Mg₂CdZnS₄ in P4̄m2, No. 115 was studied in HSE06 hybrid DFT, where its calculated energy band gap equals 3.4 eV. CsRbTlInTe₂ in Pm, No. 6 was studied in HSE06 hybrid DFT, where its calculated energy band gap equals 1.5 eV. Au4H4SeS3 in Cm (-2.4% biaxial strain in the (100) plane) was studied in HSE06+D3(BJ), where its calculated energy band gap equals 2.1 eV. Within r2SCAN-L, dialuminum trisulfide in C2/m, No. 12 is found to have a calculated energy band gap of 2.0 eV. As measured, Al2S3 (P61) has a band gap of 4.1 eV. Rb₂Cd₂SSe₂ in C2/m, No. 12 was studied in HSE06 hybrid DFT, where its calculated energy band gap equals 2.3 eV. Within AM05, dilithium peroxide in P4₂/mnm, No. 136 (ε = +1.6% along [100], all other strain components zero) is found to have a calculated energy band gap of 3.0 eV. In experiments on unstrained LiO (P63/mmc), the optical gap is 3.0 eV (powder, 295 K, UV/Vis diffuse reflectance). Within N12-SX, Ag₂PbSnCl₆ in R3, No. 146 is found to have a calculated energy band gap of 4.0 eV. Zn₆Se₅Te in P3m1, No. 156 was studied in DFT (PBEsol), where its calculated energy band gap equals 0.4 eV. Within AM05, TiRu₂ in Fd3̄m, No. 227 is found to have a calculated energy band gap of 0.0 eV. Within HSE06 hybrid DFT, Cu₂SiS₃ in Cmc2₁, No. 36 (-2% (001) biaxial strain) is found to have a calculated energy band gap of 2.3 eV. As measured, unstrained Cu2SiS3 (Cc) has a band gap of 2.56 eV (powder). yttrium vanadate in I4₁/amd, No. 141 was studied in HSE06 hybrid DFT, where its calculated energy band gap equals 4.5 eV. As measured, it has an optical gap of 3.78 eV (at an unstated temperature, by optical absorption, on a single crystal). Within r2SCAN meta-GGA, Rb₂Ag₂TiSe₄ in C222, No. 21 (lattice fixed to that of K₂Ag₂TiSe₄) is found to have a calculated energy band gap of 1.6 eV.